Simulation summary

With DFT-PBEsol, we obtain for cubic antiperovskite Ca3BiN a K0 of 59 GPa.
With PET-OMAD-S (machine-learned potential), we obtain for PbGe (space group F-43m) a K0 of 39 GPa.
Calculations on RhAl (space group Pm-3m) (on the lattice of RhIn) with DFT-PBEsol yield a K0 of 67 GPa.
With SevenNet-l3i5 (machine-learned potential), we obtain for Co3SeSn2S (space group R3m) a K0 of 73 GPa.
Calculations on Mg2Sn2GeO8 (space group C2/m) with MACE-MPA-0 (machine-learned potential) yield a K0 of 93 GPa.
Calculations on N-phase NaNbO3 with DFT-r2SCAN yield a K0 of 119 GPa. In the lab, NaNbO3 (Pbcm) shows a bulk modulus of 157.5 GPa (298 K).
With MACE-MPA-0 (machine-learned potential), we obtain for Sn4SSe3 (space group Pmmm) a K0 of 50 GPa.
Calculations on InScN2 (space group R3m) with DFT-PBEsol yield a K0 of 142 GPa.
Calculations on fcc Co with DFT-PBE yield a K0 of 214 GPa. Measurements on it find a bulk modulus of 187 GPa (fcc).
With PBE+rVV10L, we obtain for simple cubic Bi a K0 of 50 GPa. Measurements on Bi (I, R-3m) find a bulk modulus of 31.5 GPa.
Calculations on IrTiSi2 (space group Pmn21) with PET-OMat-S (machine-learned potential) yield a K0 of 162 GPa.
With GFN1-xTB (tight binding), we obtain for B3NP2 (space group P3m1) a K0 of 214 GPa.
Calculations on AuB3O6 (space group C2) with MACE-MPA-0 (machine-learned potential) yield a K0 of 68 GPa.
With CHGNet 0.3.0 (machine-learned potential), we obtain for Ni3Sb (space group Pm-3m) a K0 of 196 GPa.
With PET-OMAD-S (machine-learned potential), we obtain for wurtzite ZnSe (space group P63mc) a K0 of 64 GPa. Measurements on ZnSe (zincblende, F-43m) find a bulk modulus of 62 GPa (ultrasonic).
Calculations on Hf2Rh (space group I4/mcm) with PET-MAD-S 1.6 (machine-learned potential) yield a K0 of 130 GPa.
With PET-MAD-S 1.6 (machine-learned potential), we obtain for NbSi3C4 (space group P3m1) a K0 of 207 GPa.
Calculations on Fe3Co7 (space group Amm2) with SevenNet-0 (machine-learned potential) yield a K0 of 129 GPa.
With PET-MAD-S 1.6+D3(BJ) (machine-learned potential), we obtain for Ga4Te3Se (space group P-3m1) (P-3m1 order with 17% unlike pairs) a K0 of 28 GPa.
With SevenNet-l3i5 (machine-learned potential), we obtain for Sc4HfZrSi2O14 (space group Cm) a K0 of 119 GPa.
Calculations on HfW2Si6 (space group C222) with PET-OMAD-S (machine-learned potential) yield a K0 of 186 GPa.
With PET-MAD-S 1.6 (machine-learned potential), we obtain for LaAg (space group Pm-3m) (on the lattice of LaHg) a K0 of 38 GPa. As measured, unstrained LaAg (Pm-3m) has a bulk modulus of 48.9 GPa (270 K, from measured elastic constants).
With SevenNet-l3i5 (machine-learned potential), we obtain for Pb2ZrTiO6 (space group P4/mmm) a K0 of 163 GPa. As measured, PbZr0.5Ti0.5O3 (alloy) has a bulk modulus of 76 GPa (ceramic, sample possibly porous).
Calculations on CdZn3O4 (space group P-43m) with DFT-PBEsol yield a K0 of 133 GPa.
Calculations on ScZnSi (space group P-6m2) with DFT-PBE yield a K0 of 90 GPa.
With PET-OMat-S (machine-learned potential), we obtain for VSiC2 (space group P63mc) a K0 of 194 GPa.
Calculations on Ni6InSn (space group P4/mmm) with MACE-MPA-0 (machine-learned potential) yield a K0 of 161 GPa.
With PET-OMat-S (machine-learned potential), we obtain for SnSi4C5 (space group I-4) a K0 of 186 GPa.
Calculations on wurtzite CdS (space group P63mc) with PBE+D3(BJ) yield a K0 of 60 GPa. In experiments on CdS (P63mc), the bulk modulus is 61.5 GPa.
Calculations on Li2MgPb (space group P63/mmc) with PW91 yield a K0 of 27 GPa.
With PET-OMat-S (machine-learned potential), we obtain for ZrTaCu2 (space group Pmma) a K0 of 142 GPa.
Calculations on Ga2PAs (space group P3m1) (on the lattice of In2PAs) with GFN1-xTB (tight binding) yield a K0 of 28 GPa.